compound, space group, method, volume [Å³/atom], measured
laurite (ruthenium disulfide), -, HSE06+D3, 14, volume = 14.72 Å³/atom (diffraction)
CuBe₈Al₇Si₈N₂₄, No. 1, r2SCAN, 9, -